DFT results

Formula; Space group; Case; Theory; Remark; Result; expt.
Nb2CN; Pmc21; at 4.5 GPa; PET-MAD-S 1.6 (machine-learned potential); -; V/N 13 Å3/atom; -
Ag₅PS₄Cl₂; Amm2, no. 38; -; DFT-r2SCAN; -; V/N 22 Å3/atom; volume = 21.53 Å³/atom (diffraction)
ZnSO4; F-43m; at 4.5 GPa; DFT-PBEsol; doubtful; hole effective mass (harmonic mean over directions) 8.528 m_e; -
hcp Mn; P63/mmc; -; MACE-MPA-0 (machine-learned potential); -; V/N 11 Å3/atom; Mn (I-43m): volume = 12.21 Å³/atom (298 K, diffraction)
LuScTi₂O₇; C2/m, no. 12; -; SevenNet-l3i5 (machine-learned potential); -; enthalpy of formation -3.3 eV/atom; -
zinc-blende ZnS; F-43m; +0.8% biaxial strain in the (001) plane; DFT-PBE; -; V/N 20 Å3/atom; unstrained ZnS (F-43m): volume = 19.09 Å³/atom (diffraction)
Al₂PAs; R3m, no. 160; constrained to the Ga₂PAs lattice; GFN1-xTB (tight binding); -; incompressibility 46 GPa; -
K₄CdP₂; R3̄m, no. 166; ε_[112̄0] = +0.8%, uniaxial; DFT-PBEsol; without LO-TO splitting; highest phonon wavenumber at q = 0 (without LO–TO splitting) 345 cm-1; unstrained K4CdP2 (R-3m): highest zone-centre phonon = 355 cm⁻¹ (powder, far-infrared absorption)
LiTlSnSb₂; P4̄m2, no. 115; -; MACE-MPA-0 (machine-learned potential); -; "elastic stiffness constant C11 24.75 GPa; elastic stiffness constant C12 20.26 GPa; elastic stiffness constant C13 23.23 GPa; elastic stiffness constant C33 38.92 GPa; elastic stiffness constant C44 -4.15 GPa"; -
GeBi₂S₂Te₂; Imm2, no. 44; -; DFT-r2SCAN; -; enthalpy of formation -0.1 eV/atom; -
Mg₂CdZnO₄; P3m1, no. 156; +2% equibiaxial strain in (112̄0), other strain components zero; HSE06@PBE; -; computed energy gap 2.3 eV; -
PbSc₂TiO₆; R32, no. 155; under 3 GPa; PET-MAD-S 1.6+D3(BJ) (machine-learned potential); -; V/N 12 Å3/atom; -
NaCuH2S2; Pccm; -0.5% biaxial strain in the (010) plane; DFT-r2SCAN; -; V/N 16 Å3/atom; -
Pb₃Zr₂TiO₉; Pm, no. 6; -; WC; -; enthalpy of formation -2.6 eV/atom; -
HfZr₂N₃; P6₃/mmc, no. 194; -; PET-OMat-S (machine-learned potential); -; incompressibility 236 GPa; -
GeS; -; nanosheet, uniaxial Δa/a0 = -1.5%, with a the shortest lattice vector; PBE+D3; -; computed energy gap 1.8 eV; -